Computed values

crystal; space group; expt.; theory; result
AgC3O5N5; P2_1/c, No. 14; -; HSE06 hybrid DFT; "computed minimum direct energy gap 2.68 eV; computed band-gap energy (incl. SOC) 2.65 eV"
brownmillerite Fe2Sr2O5; Pbcm, No. 57; Fe2Sr2O5 (Ima2): band gap 2.0 eV (film, optical transmission edge); HSE06 hybrid DFT; computed minimum direct energy gap 3.29 eV
C7H13ClN2O; P-1, No. 2; -; HSE06 hybrid DFT; "computed minimum direct energy gap 4.37 eV; computed band-gap energy (incl. SOC) 4.20 eV"
SrCaMg2Cl8; P2/m; -; r2SCAN+rVV10; computed minimum direct energy gap 5.35 eV